DFT results

## KCdClBr2 (space group P21/m)
r²SCAN results
calculated density: 3.730 g cm⁻³
average nearest-neighbor distance ⟨d$_{NN}$⟩: 2.733 angstrom
a-axis length: 8.609 angstrom
cell length b: 4.221 angstrom
length of lattice vector c: 8.631 angstrom
angle β between the conventional lattice vectors a and c: 100.1 deg

## tetragonal GeSi$_{7}$ (space group P$\bar{4}$m2, tetragonal)
GFN1-xTB (tight binding) results
average volume per atom: 22.2 Å³ per atom

## monoclinic MgV$_{2}$O$_{6}$ (space group C2/m, monoclinic), -0.8% biaxial strain in the (001) plane
r²SCAN results
remark: doubtful: this method may have relaxed the cell to another structure than the given one
lowest zone-center optical phonon frequency (negative if imaginary): 109.4 cm^-1
mean electronic dielectric constant ε$_{∞}$: 3.904

## tetragonal LaPtGe$_{2}$As (space group I4mm, tetragonal)
AM05 results
calculated energy gap: 0.00 eV

## B4P3N (space group Imm2), +2% biaxial strain in the (010) plane
rVV10 results
strain energy: 19.89 meV per atom
mean in-plane stress (negative in compression): 10.13 GPa

## monoclinic Ti$_{2}$NbV$_{2}$Fe (space group C2/m, monoclinic)
HSE12s results
average volume per atom: 14.8 Å³ per atom

## orthorhombic Cs$_{4}$Au$_{2}$PSb (space group Amm2, orthorhombic)
PBEsol results
compression modulus: 17 GPa

## V4Mo2N3 (space group C2)
PBEsol results
Debye temperature derived from elastic moduli: 659.5 K

## Heusler MnFe$_{2}$Si, +3.6% shear strain between [110] and [001]
optB86b-vdW results
net spin moment: 0.75 μB/atom
measured: unstrained MnFe2Si (Fm-3m): saturation moment per atom 0.4625 μB (2 K, spontaneous magnetization)

## VNO (space group I41md)
PBEsol results
ΔE$_{f}$: -1.41 eV per atom

## cubic HfRuIrTl (space group F$\bar{4}$3m, cubic)
r²SCAN results
calculated density: 16.47 g cm⁻³
average nearest-neighbor distance ⟨d$_{NN}$⟩: 2.808 angstrom
a-axis length: 6.485 angstrom
average distance from the Tl site to its 8 nearest neighbors: 2.808 angstrom

## cubic Ni$_{3}$MgC (space group Pm$\bar{3}$m, cubic)
PBEsol results
mean density of states in a window of roughly ±0.4 eV centred on E$_{F}$: 0.724 states/eV per atom
ω$_{max}$(Γ) of the simulation cell: 702.8 cm^-1